{"formula": "Sc4In3AlN8", "sg": "Pm", "xc": "optPBE-vdW", "theoretical max. energy gap near EF [eV]": 1.192, "theoretical highest occupied to lowest unoccupied eigenvalue gap [eV]": 1.192}
{"formula": "Mn2Pt10AsP", "sg": "I4/mmm", "xc": "SevenNet-l3i5 (machine-learned potential)", "G_Hill [GPa]": 36.42, "E_Hill [GPa]": 102.3, "highest Γ-point phonon frequency of the simulation cell [cm⁻¹]": 227.9, "energy of mixing ΔE_mix (reference states: MnPt5P and MnPt5As, both in space group P4/mmm) [meV/atom]": 12.05, "Poisson's ratio (Voigt–Reuss–Hill average)": 0.404, "longitudinal sound speed in the polycrystalline material [km s⁻¹]": 3.723}
{"formula": "V3Ga2", "sg": "P4/mbm", "xc": "PET-OMat-S (machine-learned potential)", "elastic stiffness coefficient c44 [GPa]": 125.5, "Poisson's ratio (Voigt–Reuss–Hill average)": 0.341}
{"formula": "Nb2CN", "sg": "Cmc2_1", "xc": "HSE06 hybrid DFT", "theoretical bandgap [eV]": 0.0}
{"formula": "Cd2Zn3STe4", "sg": "Cm", "xc": "PBEsol+D3", "theoretical max. energy gap near EF [eV]": 0.258, "theoretical highest occupied to lowest unoccupied eigenvalue gap [eV]": 0.258}
{"formula": "TaRuCoPt", "sg": "Pmmm", "case": "Fe(Co) center, 1 of 8 replaced", "xc": "DFT (PBEsol)", "density of electronic states g(E) within roughly 0.4 eV on either side of the Fermi level [states/eV per atom]": 0.784, "spin polarization ratio near the Fermi energy [%]": -3.21, "net spin magnetic moment per cell [μ_B]": 1.172, "largest local magnetic moment (spin contribution) [μ_B]": 1.546}
{"formula": "(1 1 0) AuCuSi surface", "sg": "F-43m", "case": "4.0 Å slab", "xc": "HSE06 hybrid DFT", "theoretical bandgap [eV]": 0.0}
{"formula": "(0 1 0) Nb5Te surface", "sg": "Cmmm", "case": "13.7 Å slab", "xc": "TASK", "density of electronic states g(E) within roughly 0.2 eV on either side of the Fermi level [states/eV per atom]": 0.807}
{"formula": "(10-10) Pd2AgSn2 surface", "sg": "P-3m1", "case": "3.9 Å slab", "xc": "MS-B86bl", "density of electronic states g(E) within roughly 0.2 eV on either side of the Fermi level [states/eV per atom]": 0.506}
{"formula": "Hf3ZrTiSe9Cl", "case": "sheet, close pair", "xc": "DFT (PBEsol)", "remark": "doubtful: the reference from which the result counts may be unsound", "defect pairing energy (negative when pairing is favourable) [eV]": 0.112}
{"formula": "Sc5Al3N8", "sg": "P2/m", "case": "P substituting for N (site 2 of 4), 1 in 16", "xc": "HISS", "theoretical max. energy gap near EF [eV]": 1.254, "theoretical highest occupied to lowest unoccupied eigenvalue gap [eV]": 1.254}
{"formula": "(0 1 0) Cd3SSeTe surface", "sg": "Cc", "case": "3.8 Å slab", "xc": "DFT-LDA", "remark": "doubtful: it includes the strain energy of another functional's geometry", "E_surf [J/m²]": 0.3}
{"formula": "Sc6Au5Ga", "sg": "Cmmm", "xc": "HSE06 hybrid DFT", "theoretical bandgap [eV]": 0.0}
{"formula": "Mn5Si3-type Y5Si3", "case": "Pt(Si) center, 1 of 12 replaced", "xc": "DFT-LDA", "remark": "doubtful: it includes the strain energy of another functional's geometry", "substitutional energy [eV]": -0.1}
{"formula": "Ru2O5", "sg": "C2/c", "case": "P(O) center (site 2 of 3), 1 of 20 replaced", "xc": "r2SCAN meta-GGA", "substitutional energy [eV]": -0.4}
{"formula": "RbCl2", "sg": "I4/mmm", "xc": "HSE06 hybrid DFT", "length of lattice vector a [Å]": 4.628, "c [Å]": 21.68, "ρ [g/cm3]": 2.237, "average distance from each atom to its closest neighbor [Å]": 2.744, "mean nearest-neighbour distance of Cl [Å]": 2.472}
{"formula": "(1 0 0) Ti2Ni2Sn surface", "sg": "P4_2/mnm", "case": "6.7 Å slab", "xc": "r2SCAN meta-GGA", "work function [eV]": 3.9}
{"formula": "Zr2Co2Sn", "sg": "Cmmm", "xc": "r2SCAN+rVV10", "atomic volume [Å³/atom]": 17}
{"formula": "cubic strontium titanium trioxide", "case": "C(O) center, 1 of 24 replaced", "xc": "HSE06 hybrid DFT", "theoretical max. energy gap near EF [eV]": 1.500, "theoretical highest occupied to lowest unoccupied eigenvalue gap [eV]": 1.500, "net spin magnetic moment per cell [μ_B]": 2, "largest local magnetic moment (spin contribution) [μ_B]": 0.726, "experiment": "undoped SrTiO3 (Pm-3m): band gap 3.2 eV (powder, photoelectrochemical photocurrent spectrum)"}
{"formula": "(0 1 0) PbSnSTe surface", "sg": "P2_1/m", "case": "4.3 Å slab", "xc": "DFT-LDA", "IP [eV]": 5.0}
{"formula": "CaAu2GeS4", "sg": "I222", "xc": "r2SCAN meta-GGA", "harmonic mean of the directional hole effective masses [m_e]": 0.595}
{"formula": "SrPb2Te3", "sg": "P-3m1", "xc": "DFT (PBEsol)", "remark": "doubtful", "static relative permittivity": 45}
{"formula": "(1 0 0) DyCuSb2 surface", "sg": "P4/nmm", "case": "4.3 Å slab", "xc": "DFT (PBEsol)", "density of electronic states g(E) within roughly 0.2 eV on either side of the Fermi level [states/eV per atom]": 1.925, "spin polarization ratio near the Fermi energy [%]": -84.21, "largest local magnetic moment (spin contribution) [μ_B]": 4.513}
{"formula": "Zn2SnSi2O8", "sg": "C2/m", "case": "neutral H(i) center, 26 atoms per supercell, pure elements as reference", "xc": "r2SCAN meta-GGA", "ΔEf [eV]": 1.2}